Computed values

r2SCAN run on LuAu2 intermetallic (I4/mmm) finished: volume = 19.9 Å³/atom
revTPSS run on Tm2S3 (Ia-3) finished: volume = 24.4 Å³/atom [observed: volume 24.35 Å³/atom (diffraction)]
r2SCAN+rVV10 run on ZrO2 (P42/nmc) finished: volume = 11.2 Å³/atom [observed: volume 11.16 Å³/atom (diffraction)]
revPBE run on iron pyroborate (P-1) finished: volume = 10.2 Å³/atom
PET-OMat (a learned potential that was trained on PBE), at its own relaxed structure and not DFT's run on RhGa3 intermetallic (P42/mnm) finished: volume = 18.2 Å³/atom [observed: RhGa3 (Cmc21): volume 15.56 Å³/atom (diffraction)]
PBE+D3 run on K2Mn(SO4)2·2H2O (P-1) (remark: D3 may have made this false) finished: volume = 11.9 Å³/atom [observed: volume 11.94 Å³/atom (diffraction)]
revTPSS run on BeTe (F-43m) finished: volume = 22.6 Å³/atom
BEEF-vdW run on hexagonal lanthanum oxysulfide finished: volume = 20.2 Å³/atom [observed: volume 19.70 Å³/atom (diffraction)]